formula  symmetry  system  functional  remark  total magnetic moment per atom [μB per atom]  experiment
AgTi  Pm$\bar{3}$m, #221  -  SCAN  doubtful  0.62  -
Co$_{4}$Cu  I4/m, #87  -  BEEF-vdW  -  1.29  -
Co4PdNi  Amm2  -  r²SCAN  -  1.39  -
CoI$_{2}$  -  atomically thin sheet  HSE06  -  1.00  -
AuPd$_{4}$Fe  Pmmm, #47  UUDD spin arrangement  mBEEF  -  0.00  -
UK$_{2}$F$_{6}$  P$\bar{6}$2m, #189  -  BEEF-vdW  -  0.22  -
CsCl-type CoSi  Pm$\bar{3}$m, #221  -  HSE12s  -  0.47  -
ErZrCo2  Fm-3m  -3% biaxial strain in the (110) plane  PBEsol  -  0.89  -
ZnMn$_{6}$Ge  P$\bar{6}$m2, #187  -  HSE06  -  3.21  -
VTiHf$_{2}$O$_{8}$  Immm, #71  -  r²SCAN  -  0.08  -
Ni$_{3}$Pt$_{4}$Co  I4/mmm, #139  at 3 GPa  TPSS  -  0.69  -
HfTi2Cr2N5  R3m  R3m order with 10% unlike pairs  PBEsol  not the ground state  0.42  -
Ni$_{9}$Co$_{2}$As  P4/mmm, #123  biaxially strained by -0.8% in the (001) plane  v2-sregTM  -  0.71  -
RuTi$_{3}$  Fm$\bar{3}$m, #225  at 5 GPa  PBEsol  -  0.00  -
Fe3Sn  P63/mmc  -0.5% uniaxial strain along [1-100]  HSE06  -  2.09  Fe3Sn (P63/mmc): net moment = 1.7 μB/atom (at 2 K, by SQUID magnetometry, on a single crystal)
PdCo$_{3}$  P6$_{3}$/mmc, #194  in the ferromagnetic phase  v2-sregTM  -  1.44  -
Fe2S3N  Pm  -  HSE06  -  0.17  -
AlCo$_{4}$Mn$_{3}$  Cmmm, #65  -  GAM  -  1.68  -
PrAgAl3 intermetallic  I4mm  (100) biaxial strain, ε = +0.75%  PBEsol+U  -  0.41  -
Fe6GaMg  P4/mmm  -  HSE12s  doubtful: it relaxed to a cell whose proportions differ from the given one's by over 8%  2.27  -
Sr2CuFeO3Se  P4/nmm  -  PBEsol+SOC  -  0.54  -
AlCoFe$_{6}$  P4/mmm, #123  -  PBEsol  -  1.90  -
Au$_{5}$Co  Cmmm, #65  keeping the CoPt$_{5}$ lattice  PBEsol  -  0.24  -
TiCoPtZn  I-4m2  -  HSEsol  -  0.00  -